DFT results

Within r2SCAN+U, pyrophanite (MnTiO3) [R-3] is found to have an IR intensity of the strongest mode of 1784 km/mol per formula unit, a total IR intensity per unit volume of 109.96 km/mol per Å³, a fraction of the total IR intensity in the strongest line of 30 % and a maximum phonon frequency ω<sub>max</sub> at the Gamma point (no NAC) of 676 cm^-1. When it is measured, the highest zone-centre phonon is 684 cm⁻¹ (ilmenite, ceramic, 300 K, Raman spectroscopy). CuMnVO4 [Cmcm] was studied in r2SCAN+U, where its IR intensity of the strongest mode equals 1398 km/mol per formula unit, its total IR intensity per unit volume equals 60.56 km/mol per Å³, its fraction of the total IR intensity in the strongest line equals 28 % and its maximum phonon frequency ω<sub>max</sub> at the Gamma point (no NAC) equals 832 cm^-1.